Computed values

Task: estimate the PBE+D3(BJ) result for monoclinic InVS2Se2 (Cm, No. 8) (+2.25% [001] uniaxial strain).
Answer: volume 22.1 Å³ per atom

Q: What does DFT (PBEsol) give for orthorhombic tantalum niobium phosphide TaNbP2 (Imm2, No. 44)?
A: The volume is 15.5 Å³ per atom.

Q: What does PET-OMAD-S (machine-learned potential) give for tetragonal copper antimonide Cu2Sb (P4/nmm, No. 129) (-1.5% [110] uniaxial strain)?
A: The volume is 15.7 Å³ per atom.
Experimentally, unstrained Cu2Sb (P4/nmm) has a volume of 16.28 Å³/atom (diffraction).

Q: What does PET-OMAD-S (machine-learned potential) give for rhombohedral indium gallium oxide InGa3O6 (R3, No. 146) (biaxially strained by -1% in the (0001) plane)?
A: The volume is 10.3 Å³ per atom.

Task: estimate the SCAN result for hexagonal hafnium zirconium nitride HfZrN2 (P-6m2, No. 187).
Answer: volume 11.7 Å³ per atom

Task: estimate the GFN1-xTB (tight binding) result for rhombohedral gallium aluminum oxide Ga3AlO6 (R3, No. 146) (biaxially strained by +1.5% in the (0001) plane).
Answer: volume 10.5 Å³ per atom

Task: estimate the DFT (PBEsol) result for trigonal sodium platinum carbide Na2PtC2 (P-3m1, No. 164).
Answer: volume 18.2 Å³ per atom

Task: estimate the r2SCAN meta-GGA result for monoclinic BaSnP2O8 (C2/m, No. 12) (-4.5% [010] uniaxial strain).
Answer: volume 14.1 Å³ per atom
In experiments on unstrained BaSnP2O8 (C2/m), the volume is 14.13 Å³/atom (293 K, diffraction).

Q: What does PET-OMAD-S (machine-learned potential) give for hexagonal zirconium molybdenum nitride ZrMoN2 (P-6m2, No. 187)?
A: The volume is 12.5 Å³ per atom.

Q: What does AM05 give for hexagonal GaN (biaxially strained by +1% in the (0001) plane)?
A: The volume is 11.7 Å³ per atom.
In experiments on unstrained GaN (P63mc), the volume is 11.52 Å³/atom (diffraction).

Q: What does DFT (PBEsol) give for orthorhombic niobium tungsten vanadium germanide NbWV2Ge8 (Pmmm, No. 47)?
A: The volume is 14.9 Å³ per atom.

Task: estimate the PET-OMAD-S (machine-learned potential) result for hexagonal Sr2Pd5Cd5 intermetallic (P-6m2, No. 187) (biaxially strained by +2.4% in the (0001) plane).
Answer: volume 21.3 Å³ per atom